First-principles data

HSE06 predicts that hexagonal SrPdAs in P6_3/mmc, no. 194 has a calculated electronic band gap of 0.00 eV.
GGA-PBEsol gives RbNa2SbO4 in I-42m (+2% biaxial strain in the (001) plane) (remark: without LO-TO splitting) an ω_max(Γ) of 699 cm⁻¹.
r2SCAN+D3(BJ) gives monoclinic Mo2S2SeTe in Cm, no. 8 (remark: doubtful) a me* of 0.65 m_0.
GGA-PBEsol gives rhombohedral Ca3SeO6 in R-3, no. 148 a Debye temperature (elastic) of 546.1 K.
GGA-PBEsol predicts that lonsdaleite Ge (under uniaxial strain of -1% in the [1-100] direction) has a lowest zone-center optical phonon frequency (negative if imaginary) of 49.88 cm⁻¹.
r²SCAN gives monoclinic Ga2Al4N5As in Cm, no. 8 a formation energy from the elements of -0.95 eV/atom.
PET-OMAD-S (machine-learned potential) predicts that monoclinic Si2S3O in C2, no. 5 (remark: without LO-TO splitting) has an ω_max(Γ) of 942 cm⁻¹.
Experiment gives BaAu2P4 (Fddd) a volume of 22.54 Å³/atom (293 K, diffraction). r²SCAN gives orthorhombic BaAu2P4 in Fddd, no. 70 a volume per atom of 23.3 Å3/atom.
HSE06 predicts that monoclinic YScLu4Ta2O14 in C2/m, no. 12 has a directionally averaged hole effective mass (harmonic mean) of 1.537 m_0.
r²SCAN predicts that orthorhombic ZrCuPdAu in Pmmm, no. 47 has a density ρ of 11.48 g/cm3, a mean nearest-neighbor separation of 2.744 Å, an a-axis length of 3.812 Å, a unit-cell edge length b of 3.947 Å, a c of 4.405 Å and a mean distance d_avg of the 12 nearest atoms from the Cu site of 2.871 Å.
GGA-PBEsol gives monoclinic FeNi2Te4 in C2/m, no. 12 (biaxially strained by +3% in the (001) plane) a density of electronic states g(E) within roughly 0.2 eV on either side of the Fermi level of 0.869 states/eV per atom, an E_strained − E_unstrained of 18.22 meV atom⁻¹ and an average of the two in-plane principal stresses (tension taken as positive) of 4.804 GPa.
r²SCAN gives rhombohedral RaPtBr6 in R-3m, no. 166 a volume per atom of 32.2 Å3/atom.
r²SCAN gives tetragonal Sn2PbSi5 in P-42m, no. 111 (keeping the Sn2GeSi5 lattice) (remark: without LO-TO splitting) an ω_max(Γ) of 475 cm⁻¹.
GGA-PBEsol predicts that triclinic RbAsCl3F in P1, no. 1 (biaxially strained by -1.5% in the (001) plane) (remark: doubtful) has an a-axis length of 5.034 Å, a unit-cell edge length b of 5.166 Å, a c of 7.989 Å, a shortest F–neighbor distance in the first coordination shell of 1.763 Å, a maximum first-shell F–neighbour separation r_max of 1.763 Å and a lattice strain Δd/d0 of the (001) planes of 1.578 %.
HLE16 predicts that tetragonal CsKRb2Ag4Te4 in I4mm, no. 107 has a me* of 0.30 m_0.
r²SCAN gives cubic HfNb3C4 in Pm-3m, no. 221 an a-axis length of 4.517 Å, a density ρ of 9.106 g/cm3 and a mean nearest-neighbor separation of 2.258 Å.
LDA predicts that monoclinic MoP2 in C2/m, no. 12 has a volume per atom of 14.2 Å3/atom.
MACE-MPA-0+D3(BJ) (machine-learned potential) gives rhombohedral BaB2HfO6 in R-3, no. 148 (under uniaxial strain of +1% in the [11-20] direction) (remark: without LO-TO splitting) an ω_max(Γ) of 1201 cm⁻¹.
r²SCAN predicts that tetragonal ScZrV2Bi2 in I4mm, no. 107 has a formation energy from the elements of -0.22 eV/atom.
r2SCAN+rVV10 predicts that tetragonal AgCuPS4 in I-4, no. 82 (biaxially strained by -1.5% in the (001) plane) has a density of electronic states g(E) within roughly 0.2 eV on either side of the Fermi level of 0.694 states/eV per atom, an E_strained − E_unstrained of 1.049 meV atom⁻¹ and an average of the two in-plane principal stresses (tension taken as positive) of -0.489 GPa.
vdW-DF3-opt1 gives trigonal HfSnTe4 in P3m1, no. 156 a density of electronic states g(E) within roughly 0.2 eV on either side of the Fermi level of 0.386 states/eV per atom.
SevenNet-l3i5 (machine-learned potential) predicts that cubic TiNiCuAl in F-43m, no. 216 (pressurized to 8 GPa) has a lowest zone-center optical phonon frequency (negative if imaginary) of 149.8 cm⁻¹.
r2SCAN+rVV10 gives orthorhombic Mg3Cd2ZnO6 in Amm2, no. 38 a S-wave velocity of the polycrystalline material of 2.893 km s⁻¹ and a Debye temperature (elastic) of 419.4 K.
BLYP gives trigonal RbLiSnCl6 in P312, no. 149 (pressurized to 2 GPa) an average high-frequency dielectric constant of 2.827, an isotropically averaged refractive index n(λ → ∞) of 1.681 and a birefringence (ne − no) of -0.072.